compound & space group & case & theory & remark & result & lab value \\
\hline
rhombohedral lead zinc sulfide (Pb4ZnS5) & R-3m & on the lattice of Pb4CdS5 & SOGGA11 & doubtful: the gap is so narrow that the bands may be crossed or inverted & calculated lowest direct band-gap energy E_dir 0.246 eV & - \\
monoclinic cadmium mercury zinc sulfide (CdHgZn2S4) & Pm & - & HSE & - & calculated lowest direct band-gap energy E_dir 1.962 eV & - \\
Ir3AgCu2Al2 & Pmmm & - & GGA-PBEsol & - & Debye temperature from elastic wave velocities 353.5 K & - \\
hexagonal intermetallic Zr3Ir2PdAl3 & P-62m & - & HSEsol & - & density of electronic states g(E) within roughly 0.2 eV on either side of the Fermi level 0.316 states/eV per atom & - \\
monoclinic GeH3BCl5NSi & P21/m & at 2 GPa & GLLB-SC & - & electron effective mass 2.80 m_e & - \\
orthorhombic intermetallic Mn5V3 & Cmmm & - & GGA-PBEsol & - & enthalpy of formation -0.21 eV/atom & - \\
LuCuO3 & Pbcm & +2.25% shear strain between [010] and [001] & GGA-PBEsol & - & hole conductivity effective mass (directional harmonic mean) 1.110 m_e; median ħω of optical transitions 2.309 eV; ΔE vs. the undeformed cell 1.167 meV per atom; stress in shear 1.430 GPa & - \\
cubic intermetallic TaCu & Pm-3m & - & HSE & doubtful: it includes the strain energy of another functional's geometry & enthalpy of formation 0.22 eV/atom & - \\
orthorhombic C2Cl4N3P & Cmcm & +1.5% biaxial strain in the (010) plane & r2SCAN+D3(BJ) & - & average volume per atom 19.8 Å3/atom & - \\
trigonal Mo4SeTe7 & P3m1 & -3.6% biaxial strain in the (0001) plane & r2SCAN+rVV10 & - & ΔE vs. the undeformed cell 35.93 meV per atom; average in-plane stress (σxx + σyy)/2 (tensile > 0) -6.626 GPa & - \\
monoclinic Hf2Ta2Se7Te & Pm & - & r2SCAN+D3(BJ) & - & density of electronic states g(E) within roughly 0.4 eV on either side of the Fermi level 0.366 states/eV per atom & - \\
tetragonal intermetallic Ti3Co2Cu & P4/mmm & +1.5% shear strain between [001] and [100] & HSEsol & - & calculated band gap 0.00 eV & - \\
CoCu6Al7 & P2/m & - & GGA-PBEsol & without LO-TO splitting & top zone-centre optical mode 351 cm-1 & - \\
URhSi5 & P4/mmm & - & r²SCAN & - & average volume per atom 15.7 Å3/atom & - \\
Y2AuIr & Fm-3m & - & r²SCAN & - & elastic tensor component C44 38.47 GPa; VRH Poisson's ratio 0.351; speed of sound (longitudinal, polycrystalline) 3.903 km/s; S-wave velocity of the polycrystalline material 1.871 km/s; Debye temperature from elastic wave velocities 225.6 K & - \\
Ca3Cu2O5 & Immm & - & r²SCAN & - & cell length a 3.221 Å; cell length b 3.809 Å; lattice parameter c 19.85 Å; density 4.463 g/cc; mean distance to the closest neighbouring atom 2.057 Å & - \\
tetragonal BaCdAsF & P4/nmm & +1.5% uniaxial strain along [001] & GGA-PBEsol & - & min. optical phonon freq. at Γ (imag. as negative) 57.09 cm-1 & - \\
triclinic C14H14N4O4 & P-1 & +1.5% biaxial strain in the (001) plane & r2SCAN+rVV10 & - & ΔE vs. the undeformed cell 0.242 meV per atom; average in-plane stress (σxx + σyy)/2 (tensile > 0) 0.249 GPa & - \\
BN & P-6m2 & +3% uniaxial strain along [1-100] & HSE & - & calculated lowest direct band-gap energy E_dir 5.714 eV & BN (hexagonal (layered), P63/mmc): smallest direct gap 6.42 eV (film, 300 K, photocurrent excitation spectroscopy) \\
tetragonal intermetallic ZrMnNi6 & P4/mmm & - & MACE-MPA-0 (machine-learned potential) & without LO-TO splitting & top zone-centre optical mode 257 cm-1 & - \\
tetragonal intermetallic NiAl7 & I4/mmm & - & GGA-PBEsol & - & average volume per atom 15.0 Å3/atom & - \\
orthorhombic cadmium lead zinc oxide (CdPb2ZnO4) & Imm2 & at 2.5 GPa & r²SCAN & doubtful & hole conductivity effective mass (directional harmonic mean) 1.226 m_e & - \\
tetragonal scandium gold oxide (ScAu2O4) & I41/a & - & SevenNet-l3i5 (machine-learned potential) & - & average volume per atom 12.3 Å3/atom & - \\
orthorhombic indium gallium aluminum antimonide (In2Ga2AlSb5) & C2221 & - & HSE & - & calculated lowest direct band-gap energy E_dir 0.748 eV & - \\